Calculated properties

When the cobalt(1 1 1) surface [#225] (film thickness 14.0 Å) is calculated with LDA, the density of states within about 0.2 eV of the Fermi level is 1.156 states/eV per atom, the spin polarisation near the Fermi level is -65.61 % and the largest spin moment on one atom is 1.679 μB.
When the (1 0 0) facet of niobium palladium silicide (Nb2PdSi2) [#127] (film thickness 12.8 Å) is calculated with HSE06, the work function is 3.74 eV.
When a (100) slab of magnesium lanthanum phosphide (MgLa2P2) (thickness ≈ 12 Å, indices referred to the ordered cell) is calculated with LDA, the work function is 3.17 eV.
We ran r²SCAN+SOC on SrLa2Sn2 [P4/mbm] and found that its energy of formation is -0.78 eV per atom.
We ran PBEsol on Y2CdMgAs2O2 [#115] and found that its mean electron mass is 1.41 electron masses.
When a neutral Sc-on-Pt antisite (site 1 of 3) in La2ScPt4Al3 [P-4m2] (30-atom cell) is calculated with r²SCAN, the mean outward shift of the defect site's first shell of neighbours is 0.216 Å and the largest shift of a host atom is 0.238 Å.
When disilicon carbide [#8] is calculated with HSE06, the density of states within about 0.4 eV of the Fermi level is 0.092 states/eV per atom.
We ran r²SCAN+D3(BJ)-ATM on potassium ruthenium oxide (KRuO3) [#14] and found that its net moment is 0.20 μB per atom.
We ran PBEsol on V6Au [R-3] and found that its lowest optical phonon at the zone centre (negative if imaginary) is 87.85 cm⁻¹.
We ran PBEsol on the Al_Hf[0] defect (site 4 of 5) in Hf12ZrAl3 intermetallic [#123] (32-atom supercell) and found that its density of states within about 0.4 eV of the Fermi level is 0.944 states/eV per atom.
We ran WC on Sn substituting for Nb in monoclinic AlNbO4 [C2/m] (25% Sn) and found that its net spin moment of the cell is 1 μB and its largest spin moment on one atom is 0.411 μB.
When an isolated sheet of CrPO5 [#85] (layer number N = 1) is calculated with optPBE-vdW, the largest spin moment on one atom is 1.005 μB.
We ran WC on the (0 1 0) facet of TaW3 intermetallic [#71] (film thickness 4.5 Å) (remark: doubtful: it includes the strain energy of another functional's geometry) and found that its surface energy is 3.28 J/m².
We ran HISS on ordered W0.625Mo0.375 [#155] and found that its density of states within about 0.4 eV of the Fermi level is 0.279 states/eV per atom.
We ran HSEsol on the (1 0 0) facet of Co3Ni8 intermetallic [#12] (film thickness 3.8 Å) and found that its density of states within about 0.2 eV of the Fermi level is 0.251 states/eV per atom, its spin polarisation near the Fermi level is 0.71 % and its largest spin moment on one atom is 2.257 μB.
We ran HSE06 on a (010) film of Au4AgSn (about 13 Å thick (on the ordered crystal's own axes), with Co for the outermost Au) and found that its calculated band gap is 0.00 eV.
When the (10-10) facet of titanium cobalt silicide (Ti2Co3Si) [#194] (film thickness 4.1 Å) is calculated with r²SCAN+rVV10 (remark: doubtful: it includes the strain energy of another functional's geometry), the surface energy is 3.11 J/m².
When Cs2SCl4Br2 [#139] is calculated with TASK, the hole mass (harmonic mean over directions) is 2.236 m_e.
We ran r²SCAN on the Pb_Nb defect in A15 Nb3Pt [#223] (Pb doping level: 8.33%) and found that its lattice constant a is 5.205 Å, its mean distance from the doped site to its 14 nearest neighbours is 3.060 Å and its change in volume per atom is 1.954 %.
When Ba2SiSe3S2 [#8] is calculated with r²SCAN, the hole mass (harmonic mean over directions) is 0.736 m_e and the energy of mixing from Ba2SiSe5 and Ba2SiS5 in the Cm structure is 17.52 meV/atom.
We ran PBEsol on the (10-10) facet of Ti2CuAl3 intermetallic [#194] (film thickness 4.4 Å) and found that its work function is 4.18 eV.
When Ta4Nb2Al7 [R3m] is calculated with SevenNet-l3i5 (machine-learned potential), the energy of formation is -0.29 eV per atom.
When the 2H-silver aluminate(10-10) surface (film thickness 12.5 Å) is calculated with PBEsol, the surface energy is 1.01 J/m².
When a neutral Pd-on-Ge antisite (next to 2 Ge, 1 Mo and 5 Pd) in MoPd2Ge3 [Pmc21] (24-atom cell, from the pure elements) is calculated with r²SCAN, the defect formation energy is 1.44 eV.
When Bi2Te2S (R-3m) is measured, the band gap is 0.22 eV (polycrystal, from the Seebeck coefficient against temperature). We ran HSE06 on Bi2Te2S [#2] and found that its calculated widest gap near the Fermi level is 0.537 eV and its calculated gap between filled and empty levels is 0.537 eV.
When the Hg4ZnSe2Te3(1 0 0) surface [#44] (film thickness 4.4 Å) is calculated with HSE06, the electron affinity is 3.76 eV.
We ran HSE06 on the (10-10) surface of PdAu3Cu2In3 [P-62m] (6.6 Å film) and found that its work function is 4.61 eV.
When the (1 0 0) facet of NbAu intermetallic [#67] (film thickness 7.2 Å) is calculated with HSE06, the work function is 4.23 eV.
We ran r²SCAN on the Ar_i[0] defect in yttrium scandium indium nitride (YSc2InN4) [#47] (32-atom supercell) and found that its largest shift of a host atom is 0.590 Å.
We ran PBEsol+DMFT on CoCu2Pd6 intermetallic [#71] and found that its largest lasting moment of a d shell in the paramagnet is 1.887 μB and its largest instantaneous moment of a d shell is 1.984 μB.
When the ordered Sr0.5Ca0.5O(1 1 0) surface [#123] (film thickness 17.4 Å) is calculated with HSE06, the electron affinity is 0.80 eV.
When the (100) surface of CuHgSI [Pna21] (10.6 Å film) is calculated with SCAN+rVV10, the electron affinity is 4.07 eV.